compound; symmetry; observed; functional; atomic volume [Å³/atom]
β-NaFeO2-type LiGaS₂; -; volume 20.01 Å³/atom (diffraction); DFT (r2SCAN); 20.1
Ti₆Cr₇; #166; -; DFT (r2SCAN); 13.8
Hg₂ZnS₃; #36; -; r2SCAN+rVV10; 23.3
Zr₃Ge; #86; -; DFT (r2SCAN); 21.1
La₄Bi₂Te; #139; -; DFT (r2SCAN); 35.2
MgCuAs; #62; volume 16.40 Å³/atom (diffraction); DFT (r2SCAN); 16.3
HgCdAsBr; #51; -; vdW-DF3-opt2; 31.1
Li3Ca2SbO6; C2/m; -; hybrid DFT (HSE06); 11.6
Mg₁₆InSn₁₅O₄₈; #146; -; r2SCANh; 11.2
Sr₂₃Ni₂₄TiO₇₂; #1; -; r2SCAN+U; 12.1
Na₂MgCl₄; #55; -; r2SCAN+rVV10; 21.7
CuHg₂BSe₄; #82; -; HSEsol; 21.7
Cu₂ZnIn₂S₅; #8; -; hybrid DFT (HSE06); 21.2
Ti₃IrN; #63; -; DFT (PBEsol); 13.2
ZrNi₂Rh; #123; -; DFT (r2SCAN); 13.7
SrSn₂O₃; #54; -; r2SCAN+rVV10; 22.5
PdHfTe₂; #53; -; r2SCAN+rVV10; 26.3
TbNiGe₃; #65; -; DFT (r2SCAN); 17.9
La2Ir7; R-3m; -; DFT (r2SCAN); 18.3
NaSn₂P₃; #36; -; DFT (r2SCAN); 27.1
CuAlP₂Se₆; #146; -; HSE06+D3; 21.0
Fe₂Ir; #63; -; DFT (r2SCAN); 13.0
MnZr₂₇Te₂₆; #187; -; DFT (r2SCAN); 24.2
CaAsP₂; #2; -; hybrid DFT (HSE06); 21.2